Computed values

PBE+D3(BJ) predicts that WSeTe [P6_3mc, No. 186] ((0001)-plane biaxial strain: -1.5%) has an a-axis lattice constant of 3.336 Å, a c of 13.32 Å, a ρ of 10.10 g cm⁻³, a ⟨d_NN⟩ of 2.594 Å, a shortest W–X distance (X in the first shell) of 2.535 Å and a longest center-to-vertex distance in the W coordination polyhedron of 2.711 Å.

DFT-PBEsol predicts that a two-dimensional crystal of GaSBr (+0.5% in-plane biaxial strain) (remark: doubtful) has a m_e* of 0.65 m_e.

DFT-PBE predicts that ZrTi2PbO6 [P4/mmm, No. 123] has a DOS within ~0.2 eV of E_F of 0.322 states/eV per atom.

SevenNet-l3i5 (machine-learned potential) predicts that In2TaScAs2 [F222, No. 22] has a volume per atom of 19.6 Å³/atom.

DFT (LDA) gives half-Heusler BiPdY a longitudinal wave velocity of the polycrystalline aggregate of 4.020 km/s, a speed of sound (shear waves, polycrystal) of 2.163 km/s and a Debye characteristic temperature from elastic data of 250.1 K.

WC predicts that AlBi2ScO6 [R3, No. 146] has a calculated bandgap of 1.81 eV.

PET-MAD-S 1.6 (machine-learned potential) gives a two-dimensional crystal of ZnPbTe2 (-0.5% in-plane biaxial strain) (remark: without LO-TO splitting) a highest Γ-point phonon frequency of 212 cm^-1.

WC predicts that Zn2CaP2 [P-3m1, No. 164] (-1% uniaxial deformation along [0001]) has a calculated direct band gap of 0.943 eV.

DFT-r2SCAN gives CsCl-type LiPd [Pm-3m, No. 221] ((001)-plane biaxial strain: +2%) a volume per atom of 13.3 Å³/atom. When unstrained LiPd (Pm-3m) is measured, the volume is 13.31 Å³/atom (diffraction).

DFT-PBE predicts that TiZrHf2O8 [P-4m2, No. 115] (pressure: 6 GPa) (remark: doubtful: the differences between the cells may be largely numerical noise or rounding) has a harmonic average of the effective mass of holes over crystal directions of 1.187 m_e.

DFT-PBE gives inverse perovskite AlSc3C a volume per atom of 18.4 Å³/atom.

DFT-PBE predicts that PbNaKN2 [P-4m2, No. 115] (+1.5% strain along the [110] axis, no transverse cell relaxation) has a ⟨d_NN⟩ of 2.476 Å, a shortest Pb–X distance (X in the first shell) of 2.364 Å and a longest center-to-vertex distance in the Pb coordination polyhedron of 2.364 Å.

DFT-PBEsol predicts that CrN [I4/mmm] (+2.4% biaxial strain in the (001) plane) (remark: doubtful) has a DOS within ~0.4 eV of E_F of 0.605 states/eV per atom.

DFT-PBE predicts that TiVSi2 [Pmmm] has a speed of sound (shear waves, polycrystal) of 3.501 km/s and a Debye characteristic temperature from elastic data of 487.2 K.

SCAN predicts that D0a Ni3Nb has a volume per atom of 12.0 Å³/atom. In the lab, it shows a volume of 12.32 Å³/atom (diffraction).

DFT (LDA) gives Pb3Si5C4 [P3m1, No. 156] (pressure: 12 GPa) a calculated bandgap of 0.00 eV.

SevenNet-0 (machine-learned potential) gives HgLiPO4 [Pnma, No. 62] (remark: without LO-TO splitting) a highest Γ-point phonon frequency of 1020 cm^-1.

HSE06@PBE gives GeH2 [P4_32_12, No. 96] (applied [100]–[001] shear of +1.12%) a calculated bandgap of 1.57 eV.

EAM (force field) gives Cu3Co5 [P-6m2, No. 187] an elastic stiffness coefficient c44 of 47.17 GPa, a Poisson's ratio ν_H in the Hill approximation of 0.334, a longitudinal wave velocity of the polycrystalline aggregate of 5.126 km/s, a speed of sound (shear waves, polycrystal) of 2.560 km/s and a Debye characteristic temperature from elastic data of 379.5 K.

DFT-PBEsol gives a two-dimensional crystal of HfS2 (+0.75% in-plane uniaxial strain perpendicular to the shortest lattice vector) a calculated bandgap of 1.10 eV.

DFT-PBE gives GaBaBO3Cl2 [P6_3/m, No. 176] (remark: doubtful: it includes the strain energy of another functional's geometry) a formation energy of -2.12 eV per atom.

DFT-PBE predicts that AlYIn2Sc2N6 [Cm, No. 8] has a ρ of 4.838 g cm⁻³, a ⟨d_NN⟩ of 2.061 Å, an a-axis lattice constant of 6.134 Å, a b-axis lattice constant of 10.65 Å, a c of 10.92 Å and a β (conventional cell) of 90.09 degrees.

DFT-PBEsol gives LiMg7 [P-6m2, No. 187] a formation energy of -0.02 eV per atom.

DFT-r2SCAN gives FePbO3 [Pm-3m, No. 221] a magnetic moment per atom of 0.80 Bohr magnetons per atom.

DFT-PBEsol predicts that a two-dimensional crystal of ZrTe2 (uniaxial Δa/a_0 = +0.5%, with a the shortest lattice vector) has a lowest ω_opt(Γ) (< 0 if imaginary) of 97.64 cm^-1.

PET-OMAD-S (machine-learned potential) gives In7Au4Sb [Amm2, No. 38] (pressure: 4 GPa) a volume per atom of 22.4 Å³/atom.

PBE+D3 gives AlB3N4 [Imm2] (at 1.5 GPa) (remark: doubtful) a m_e* of 0.86 m_e.

rev-vdW-DF2 gives HfPbCO [P3m1, No. 156] a ρ of 9.257 g cm⁻³, a ⟨d_NN⟩ of 2.160 Å, a shortest O–X distance (X in the first shell) of 1.998 Å and a longest center-to-vertex distance in the O coordination polyhedron of 1.998 Å.

DFT-PBEsol gives Sc3InAl2N6 [Cm] (+1.5% biaxial strain in the (001) plane, other dimensions held) (remark: doubtful) a static relative permittivity of 44.4.

PBE+D3(BJ) gives epsilon-InSe ((0001)-plane biaxial strain: -1.6%) a lattice strain Δd/d_0 of the (0001) planes of 1.216 %.

PBE+U gives PtGd2BaO5 [P4/mbm, No. 127] a formation energy of -3.02 eV per atom.

DFT (LDA) gives VBiSe4 [Cm, No. 8] a magnetic moment per atom of 0.00 Bohr magnetons per atom.